Calculated properties

GW (G0W0 from PBEsol) gives α-quartz beryllium fluoride (+2.25% shear strain between [11-20] and [0001]) a calculated E_gap of 12.8 eV.
LDA predicts that Au1 Ga1 Se2 (I4̄2m, #121) has a density of electronic states g(E) within roughly 0.2 eV on either side of the Fermi level of 0.181 states/eV per atom.
PBE gives breithauptite (nickel antimonide) a lowest q = 0 optical phonon frequency ν_opt (minus sign if imaginary) of 122.9 cm⁻¹.
PBE gives Co4 Mn1 S8 Zn1 (F4̄3m, #216) a ΔH_f of -0.5 eV per atom.
PBE gives Hf1 N1 Zr1 (Pmn2₁, #31) (remark: doubtful: it includes the strain energy of another functional's geometry) a ΔH_f of -1.2 eV per atom.
HSE03 gives Al4 Hf1 O10 Ti1 (Amm2, #38) (+2.4% biaxial strain in the (001) plane) a calculated direct band gap of 4.574 eV.
LAK predicts that Cu1 Se2 Zn1 (R3m, #160) (+2% biaxial strain in the (0001) plane) has a density of electronic states g(E) within roughly 0.2 eV on either side of the Fermi level of 0.525 states/eV per atom and an average Fermi velocity of 4.232 10⁵ m/s.
r2SCAN+D3(BJ) predicts that W2Se3Te (P3m1) has an a-axis lattice constant of 3.355 angstrom, a c-axis length of 13.34 angstrom, a crystal density of 9.351 g/cm^3 and a mean NN distance of 2.566 angstrom.
MACE-MPA-0 (machine-learned potential) predicts that ordered Mg₀.₅Hg₀.₅Se (R3m, #160) (-0.8% biaxial strain in the (0001) plane) (remark: without LO-TO splitting) has a highest Γ-point phonon frequency of 264 cm⁻¹.
r2SCAN gives Al3 In2 N7 Sc2 (R3m, #160) (-3% biaxial strain in the (0001) plane) a calculated direct band gap of 1.680 eV.
PBE gives Ge1 Ir3 Pt1 Si3 (Pm, #6) (+2.4% uniaxial strain along [010], other dimensions held) a density of electronic states g(E) within roughly 0.2 eV on either side of the Fermi level of 0.306 states/eV per atom.
PBEsol gives a sheet of zirconium molybdate (+0.8% uniaxial strain in its plane, at right angles to a shortest lattice vector) a mean NN distance of 1.782 angstrom, a thickness between the outermost atoms of 6.904 angstrom, a distance from molybdenum to the closest atom in its first coordination shell of 1.685 angstrom, a longest Mo bond length in the first coordination shell of 1.799 angstrom and an in-plane lateral strain of -0.256 %.
PBEsol predicts that Cd2 Te3 Zn1 (Imm2, #44) (-1% biaxial strain in the (010) plane) has a lowest q = 0 optical phonon frequency ν_opt (minus sign if imaginary) of 31.90 cm⁻¹.
r2SCAN+D3(BJ)-ATM gives Ag3 As1 Ca3 P2 (P3, #143) a ΔH_f of -0.9 eV per atom.
PBE gives L12 VPd₃ (remark: not the ground state) a compression modulus of 180 GPa. In experiments on VPd3 (I4/mmm), the bulk modulus is 180.3 GPa (ultrasonic sound velocities at 10 MHz).
PET-OMat-S (machine-learned potential) gives lead iron tantalate (Pmm2, #25) (+2% biaxial strain in the (010) plane, other dimensions held) (remark: not the ground state) a ΔE vs. the undeformed cell of 8.579 meV per atom and an average in-plane stress (tensile positive) of 4.682 GPa.